K4H3Cl [Cmmm, no. 65], sulfur-on-chlorine substitution (S_Cl), site fraction 1/8 by hybrid DFT (HSE06) => length of lattice vector a 8.393 Å, lattice constant b 11.84 Å, lattice constant c 4.153 Å, avg. dopant–NN distance (6 neighbors) 3.110 Å, relative change in volume per atom 0.357 %
Al2NiIr2MnTi2 [P-4m2, no. 115] by DFT-PBEsol => length of lattice vector a 4.195 Å, lattice constant c 6.003 Å
Sn2Ru [I4/mcm, no. 140] by DFT (r2SCAN) => length of lattice vector a 6.386 Å, lattice constant c 5.775 Å [expt.: a = 6.389, c = 5.693 Å (diffraction)]
rhombohedral Cr2Se3 by DFT (r2SCAN) => length of lattice vector a 6.334 Å, lattice constant c 17.66 Å [expt.: a = 6.25, c = 17.28 Å (diffraction)]
AlCuPdRh [F-43m, no. 216] by DFT (r2SCAN) => length of lattice vector a 5.956 Å
alpha-UNa2O4, nitrogen-on-oxygen substitution (N_O) (5-fold site), 3.12% N substitution by DFT-PBEsol => length of lattice vector a 5.695 Å, lattice constant b 9.743 Å, lattice constant c 3.496 Å, average distance from the dopant site to its nearest neighbor 1.867 Å, relative change in volume per atom 0.072 %
Zr5In2Sn [I4/mcm] by DFT (r2SCAN) => length of lattice vector a 7.590 Å, lattice constant c 12.68 Å
post-perovskite MgGeO3 [Cmcm], Ti substituting for Mg, 1 in 6 by DFT (r2SCAN) => length of lattice vector a 2.835 Å, lattice constant b 9.430 Å, lattice constant c 6.934 Å, avg. dopant–NN distance (8 neighbors) 2.257 Å, relative change in volume per atom 1.905 %